Crystal, Space group, System, Method, Remark, Result, measured
Cu3O, P6322, -, r2SCAN, -, E_form -0.2 eV/atom, -
SnPbSi₂CGe₃, "Cm, No. 8", -, HSE06, -, E_form 0.4 eV/atom, -
Nb₂SeS₃, "Cm, No. 8", -, LDA, doubtful: it includes the strain energy of another functional's geometry, ΔE_mix vs. R3m NbSe₂ and R3m NbS₂ -0.699 meV per atom, -
Ta₂Nb₂AsN₃, "Pmm2, No. 25", -, PBEsol, -, density of states within about 0.2 eV of the Fermi energy 0.117 states/eV per atom, -
SrPbBr₃Cl, "Pmm2, No. 25", -, AM05, -, volume per atom 32 Å3/atom, -
SrMgO₄, "C2, No. 5", -, r2SCAN, without LO-TO splitting, highest Γ-point phonon frequency 875 1/cm, -
AgErS₂, "R3̄m, No. 166", using the KErS₂ cell parameters, HSEsol, -, largest single-site spin moment (m_max) 2.999 Bohr magnetons, -
Sr₂Pb, "Fm3̄m, No. 225", -, TASK, -, electron effective mass 0.49 m0, -
LiMgPtP, "F4̄3m, No. 216", -, r2SCAN, -, lowest zone-centre optic mode frequency (negative when imaginary) -100.2 1/cm, -
hexagonal WC, -, ε_biax = -3% in the (112̄0) plane, r2SCAN+SOC, -, volume per atom 10 Å3/atom, unstrained WC (P-6m2): volume = 10.32 Å³/atom (diffraction)
GaP, "Cmc2₁, No. 36", -, optB88-vdW, -, volume per atom 21 Å3/atom, GaP (F-43m): volume = 20.24 Å³/atom (diffraction)
Na₆OTe₂, "P3̄m1, No. 164", -, r2SCAN+D3(BJ)-ATM, -, lowest zone-centre optic mode frequency (negative when imaginary) 47.15 1/cm; mean clamped-ion dielectric constant 4.329; n∞ (orientational average) 2.081; birefringence Δn (ne − no) 0.046, -
ScSbO₄, "Cmmm, No. 65", -, SCAN, doubtful: it includes the strain energy of another functional's geometry, E_form -2.6 eV/atom, -
ScTlGeF6, P312, -, PET-MAD-S 1.6 (machine-learned potential), -, volume per atom 19 Å3/atom, -
Bi₂OSeCl₂, "Cm, No. 8", -, MACE-MPA-0+D3(BJ) (machine-learned potential), doubtful: the result may have an error that comes from the set-up or the analysis, maximum phonon frequency at Γ (simulation cell) 387.6 1/cm, -
MgGa₂S₄, "P4̄2m, No. 111", -, SOGGA, -, E_form -0.9 eV/atom, -
InGa₂Al₃Sb₆, "P3m1, No. 156", ε_biax = +2% in the (112̄0) plane, LDA, -, energy relative to the unstrained structure 7.583 meV per atom; mean in-plane normal stress in the tension-positive convention 2.015 GPa, -
LaFeSi3, I4mm, -, PET-OMat-S (machine-learned potential), without LO-TO splitting, highest Γ-point phonon frequency 382 1/cm, -
ZnCd₄In₂S₈, "I4̄m2, No. 119", -, HSE06, doubtful: it includes the strain energy of another functional's geometry, ΔE_mix vs. I4̄m2 Zn₅In₂S₈ and I4̄m2 Cd₅In₂S₈ 5.732 meV per atom, -
LiYSe₂, "I4₁/amd, No. 141", -, HSE06, -, D_calc 4.543 g/cc; average nearest-neighbor distance ⟨dNN⟩ 2.831 Å; unit-cell parameter a 5.661 Å; cell length c 11.58 Å; mean distance d_avg of the 6 nearest atoms from the Se site 2.852 Å, -
SrBi₂ZrO₆, "R3, No. 146", under 4 GPa, PBEsol, -, volume per atom 15 Å3/atom, -
Pb₃CaTe₄, "Cmmm, No. 65", -, HSE06, -, calculated minimum direct band gap 1.299 eV, -
InCrO2, R-3m, -, vdW-DF-cx, -, density of states within about 0.4 eV of the Fermi energy 0.291 states/eV per atom; spin polarisation of the electronic states near the Fermi level 68.95 %; largest single-site spin moment (m_max) 2.770 Bohr magnetons, -
BiCuO₄, "Cmmm, No. 65", ε_biax = +0.5% in the (001) plane, HISS, doubtful: it relaxed to a cell whose proportions differ from the given one's by over 8%, volume per atom 11 Å3/atom, -
Mg₂ScAu, "F4̄3m, No. 216", -, r2SCAN+SOC, -, E_form -0.5 eV/atom, -
CuAl₅, "P3̄m1, No. 164", -, HSE06, -, density of states within about 0.2 eV of the Fermi energy 0.344 states/eV per atom, -
Nb₅WC₃, "P3m1, No. 156", -, PBEsol, -, volume per atom 14 Å3/atom, -
SnGeSeTe, "R3m, No. 160", under 0.5 GPa, r2SCAN+SOC, -, calculated minimum direct band gap 0.488 eV, -
Rb₂MnI₅Br, "I4mm, No. 107", -, SevenNet-l3i5 (machine-learned potential), -, elastic modulus C44 3.78 GPa; νH 0.372; longitudinal sound speed in the polycrystalline material 1.752 km/s; transverse acoustic velocity vT in polycrystalline form 0.792 km/s; Debye characteristic temperature from elastic data 77.98 K, -
YScIn, "P4/nmm, No. 129", -, vdW-DF-cx, -, calculated VBM–CBM gap 0.0 eV, -
Y2Ga3Al3, Pmmm, -, r2SCAN+SOC, -, volume per atom 19 Å3/atom, -
SrAcAlO4, I4mm, -, HLE16, doubtful, hole effective mass mh* harmonically averaged over directions 1.835 m0, -